Bi12TiO20 (I23): theory against experiment

### C11
| source | value | notes |
|---|---|---|
| PBE0 | 119 GPa | calculated |
| HSE06+D3 | 144 GPa | calculated |
| optB88-vdW | 122 GPa | calculated |
| PBE+D3 | 122 GPa | calculated |
| GGA-PBEsol | 124 GPa | calculated |
| BEEF-vdW | 102 GPa | calculated |
| rev-vdW-DF2 | 122 GPa | calculated |
| revPBE | 83.3 GPa | calculated |
| GGA-PBE | 102 GPa | calculated |
| AM05 | 112 GPa | calculated |
| HSE06 hybrid DFT | 117 GPa | calculated |
| vdW-DF-cx | 130 GPa | calculated |
| DFT-LDA | 140 GPa | calculated |
| r2SCAN meta-GGA | 127 GPa | calculated |
| lab | 112 GPa | 295 K, piezoelectric resonance |

### Lattice constant a
| source | value | notes |
|---|---|---|
| AM05 | 10.2 Å | calculated |
| GGA-PBE | 10.35 Å | calculated |
| PBE0 | 10.23 Å | calculated |
| r2SCAN meta-GGA | 10.22 Å | calculated |
| revPBE+D3 | 10.17 Å | calculated |
| PBE+D3 | 10.2 Å | calculated |
| rev-vdW-DF2 | 10.22 Å | calculated |
| GGA-PBEsol | 10.14 Å | calculated |
| B3LYP | 10.42 Å | calculated |
| r2SCAN+rVV10 | 10.14 Å | calculated |
| r2SCAN+D3 | 10.15 Å | calculated |
| DFT-LDA | 10.01 Å | calculated |
| r2SCANh | 10.2 Å | calculated |
| HSE06 hybrid DFT | 10.24 Å | calculated |
| lab | 10.202 Å | γ-Bi2O3-like (bcc), oxygen content 40-δ, powder X-ray diffraction |
| lab | 10.175 Å | - |
| lab | 10.188 Å | X-ray diffraction |
| lab | 10.176 Å | γ, bcc sillenite |

### C12
| source | value | notes |
|---|---|---|
| PBE0 | 25.4 GPa | calculated |
| HSE06 hybrid DFT | 24.9 GPa | calculated |
| rev-vdW-DF2 | 27.1 GPa | calculated |
| BLYP | 15.8 GPa | calculated |
| vdW-DF-cx | 29.3 GPa | calculated |
| r2SCAN0 | 29.3 GPa | calculated |
| optB88-vdW | 28 GPa | calculated |
| GGA-PBE | 22.6 GPa | calculated |
| r2SCAN+D4 | 30.2 GPa | calculated |
| LAK | 26.8 GPa | calculated |
| DFT-LDA | 32.9 GPa | calculated |
| rVV10 | 28.8 GPa | calculated |
| GGA-PBEsol | 28 GPa | calculated |
| r2SCAN meta-GGA | 28.5 GPa | calculated |
| lab | 26 GPa | 295 K, piezoelectric resonance |
| lab | 28 GPa | 295 K |

### Density
| source | value | notes |
|---|---|---|
| HSE06 hybrid DFT | 8.9 g/cm³ | calculated |
| r2SCAN+rVV10 | 9.17 g/cm³ | calculated |
| r2SCANh | 9.01 g/cm³ | calculated |
| r2SCAN meta-GGA | 8.96 g/cm³ | calculated |
| lab | 9.1 g/cm³ | sillenite, single crystal, pycnometry |

### Static dielectric constant
| source | value | notes |
|---|---|---|
| r2SCANh | 43.1 | calculated |
| r2SCAN meta-GGA | 41.6 | calculated |
| lab | 47 | single crystal |
| lab | 46 | - |